First-principles data

Pb$_{2}$Sn$_{2}$I$_{7}$Br, 2D form
functional: GGA-PBE
unit-cell parameter a: 9.184 Å
unit-cell parameter b: 15.92 Å
average nearest-neighbor distance: 3.171 Å
vertical height h between the lowest and highest atoms: 3.768 Å
minimum distance from I to its nearest neighbors: 3.216 Å
largest I–ligand distance in the first coordination shell: 3.278 Å

MoC (molybdenum monocarbide) in #194, at the lattice parameters of MoN
functional: GGA-PBE
remark: doubtful: the average over energy may be far from the value at the Fermi level itself, and can even change the other way
density of states N(E) averaged over approximately E$_{F}$ ± 0.4 eV: 0.344 states/eV per atom

Ba$_{2}$ZnTeO$_{6}$ in #225, +2% biaxial strain parallel to (001), zero out-of-plane strain
functional: GGA-PBEsol
strain energy per atom: 8.082 meV per atom
mean in-plane stress σ$_{∥}$ (positive = tensile): 4.784 GPa

ThTi2O6 in C2/m
functional: GGA-PBEsol
static dielectric constant ε$_{0}$: 30.9

KYHf$_{2}$O$_{6}$ in #123
functional: MACE-MPA-0 (machine-learned potential)
G$_{H}$: 84.21 GPa
VRH-averaged elastic modulus E: 216.2 GPa
elastic stiffness coefficient c$_{11}$: 303.0 GPa
elastic stiffness coefficient c$_{12}$: 80.46 GPa
elastic stiffness coefficient c$_{13}$: 96.23 GPa
elastic stiffness coefficient c$_{33}$: 356.4 GPa

InGaN$_{2}$ in #115
functional: r²SCAN
mean atomic volume: 13.5 Å3/atom

ScIn$_{2}$GaN$_{4}$ in #8, -1.5% biaxial strain parallel to (001), zero out-of-plane strain
functional: HSE
calculated bandgap: 2.20 eV

MgCdZn$_{4}$O$_{6}$ in #8, +3.6% shear deformation between [001] and [010]
functional: GGA-PBEsol
strain energy per atom: 1.696 meV per atom
shearing stress (τ): 1.213 GPa

ScGaN$_{2}$ in #156
functional: SCAN
remark: doubtful: it includes the strain energy of another functional's geometry
enthalpy of formation: -1.17 eV per atom

TiMo$_{4}$Te$_{6}$Se$_{4}$ in #156
functional: DFT-LDA
remark: doubtful: it includes the strain energy of another functional's geometry
enthalpy of formation: -0.32 eV per atom

Cu2AsCl in P3m1, -1% biaxial strain in the (0001) plane
functional: GGA-PBEsol
mean atomic volume: 16.3 Å3/atom

Cu$_{2}$AuCl$_{3}$ in #164
functional: GGA-PBEsol
unit-cell parameter a: 3.386 Å
c-axis lattice parameter: 10.26 Å
volumetric mass density: 7.017 g/cc
average nearest-neighbor distance: 2.495 Å

Mg$_{3}$ZnO$_{4}$ in #65, -3% biaxial strain parallel to (001), zero out-of-plane strain
functional: GGA-PBEsol
calculated min. direct gap: 3.756 eV

ZrGeO$_{4}$ (zirconium orthogermanate) in #125
functional: GGA-PBE
calculated min. direct gap: 3.585 eV

Ba$_{2}$Hf$_{2}$Se$_{3}$Te$_{3}$ in #187, at 2 gigapascals
functional: PET-OMAD-S (machine-learned potential)
mean atomic volume: 28.8 Å3/atom

MnPd$_{3}$O$_{4}$ in #223
functional: r²SCAN
magnetic moment: 0.00 μB/atom

TaWRu$_{3}$Co$_{3}$ in #99, (001) biaxial strain, ε = -0.75%
functional: PBEsol+SOC
density of states N(E) averaged over approximately E$_{F}$ ± 0.2 eV: 0.871 states/eV per atom

Co$_{3}$NiGeSi$_{3}$ in #6
functional: GGA-PBEsol
average Co-site bond length (10 nearest neighbors): 2.482 Å

MgCd2ZnO4 in Pm
functional: GW (G0W0 from PBE)
calculated min. direct gap: 1.316 eV

Si$_{3}$C$_{2}$Ge in #6
functional: GGA-PBEsol
remark: doubtful: it includes the strain energy of another functional's geometry
enthalpy of formation: 0.17 eV per atom

Ta2O5 in Pmmn
functional: GGA-PBE
largest O–ligand distance in the first coordination shell: 2.222 Å

As$_{2}$S$_{3}$ (diarsenic trisulfide) in #2, [100] axis strained uniaxially by -2.25%
functional: PBE+D3(BJ)
unit-cell parameter a: 5.679 Å
unit-cell parameter b: 8.705 Å
c-axis lattice parameter: 10.04 Å
volumetric mass density: 3.473 g/cc
average nearest-neighbor distance: 2.280 Å
minimum distance from S to its nearest neighbors: 2.270 Å
experiment: As2S3 (P-1): a = 5.758, b = 8.717, c = 10.268 Å (single crystal, single-crystal X-ray diffraction, on the paper's own axes); unstrained As2S3 (phase not stated): density 3.43 g/cm³ (300 K)

Pb5Si3C2 in Cm
functional: r²SCAN
mean radius of the first coordination shell around the lead site: 3.120 Å

CdCl$_{2}$ (cadmium(II) chloride) in #166, (0001) biaxial strain, ε = -1.5%
functional: rev-vdW-DF2
calculated bandgap: 3.36 eV
experiment: unstrained CdCl2 (R-3m): band gap 6.4 eV (single crystal, near-normal-incidence reflectance)